Calculated properties

Compound  Symmetry  System  Functional  Remark  Result  lab value
Cd2TeCl2  P-3m1  -  LDA (VWN)  -  density of states within about 0.2 eV of the Fermi level 0.094 states/eV per atom  -
Ba2Pt3HgSn4  P-4m2  -  DFT-HSE06  -  computed band gap 0.00 eV  -
CrTi2HfN4  R3m  -  DFT-r2SCAN  doubtful: it includes the strain energy of another functional's geometry  energy of formation -1.65 eV per atom  -
xenon  Im-3m  -  rVV10  -  volume 55.7 Å³ per atom  -
FrMnBi  P4/nmm  -  DFT-PBEsol  -  energy of formation 0.02 eV per atom  -
Zr2AuGa3  R-3m  -  DFT-r2SCAN  -  density of states within about 0.2 eV of the Fermi level 0.489 states/eV per atom  -
TiCr2  Fd-3m  P = 12 GPa  DFT-r2SCAN  -  volume 12.5 Å³ per atom  TiCr2 (P63/mmc) at ambient pressure: volume = 14.05 Å³/atom (diffraction)
NbSb  P213  -  LDA (VWN)  -  density of states within about 0.2 eV of the Fermi level 0.804 states/eV per atom  -
OsFeNi4  Pmmm  -  MACE-MPA-0 (machine-learned potential)  without LO-TO splitting  top optical phonon 234 cm⁻¹  -
ordered In0.875Al0.125As  Amm2  -  DFT-PBEsol  -  energy of formation -0.22 eV per atom  -
Al2CrTeO8  Cmmm  -  PET-OMat-S (machine-learned potential)  -  lowest optical phonon at the zone centre (negative if imaginary) 118.8 cm⁻¹  -
HoFe3B2  P6/mmm  -  DFT-PBEsol  -  volume 10.6 Å³ per atom  -